DFT results

According to PBE+D3(BJ), CdSnPSb in No. 160 (remark: without LO-TO splitting) has a top optical phonon of 303 cm⁻¹. At the BLYP+D3 level, 8H-ZnS shows a volume of 19.6 Å³ per atom. Measurements on it find a volume of 19.71 Å³/atom (8-layer polytype, diffraction). At the DFT-r2SCAN level, CoCu2 in No. 225 shows a net moment of 0.70 μB per atom. According to DFT-PBEsol, Si3CGe2 in No. 119 (remark: doubtful) has a density of states within about 0.2 eV of the Fermi level of 0.083 states/eV per atom. According to DFT-r2SCAN, LiMgPdHg in No. 216 has an energy of formation of -0.45 eV per atom. At the DFT-PBE level, Al3PAs2 in No. 44 shows a computed smallest direct gap of 1.622 eV. According to WC, NaYO2 in I41/amd (on the lattice of NaLuO2) has a computed smallest direct gap of 4.331 eV. At the DFT-r2SCAN level, Cu2InScO4 in No. 164 shows a lowest optical phonon at the zone centre (negative if imaginary) of 45.07 cm⁻¹. At the DFT-r2SCAN level, In3PAsSb in No. 8 shows a volume of 29.6 Å³ per atom. At the DFT-PBEsol level, ZrSi2C2Sn in No. 44 (with the lattice vectors of GeSi2C2Sn) shows a density of states within about 0.2 eV of the Fermi level of 0.586 states/eV per atom. At the DFT-PBEsol level, Cd5HgS6 in P3m1 shows a lattice constant a of 4.130 Å, a lattice constant c of 20.16 Å, a density of 5.326 g/cm³ and a mean distance to the nearest neighbour of 2.524 Å. At the r2SCAN+D3(BJ) level, beta-BiI (remark: without LO-TO splitting) shows a top optical phonon of 132 cm⁻¹. As measured, it has a highest zone-centre phonon of 115 cm⁻¹ (polarised Raman at room temperature).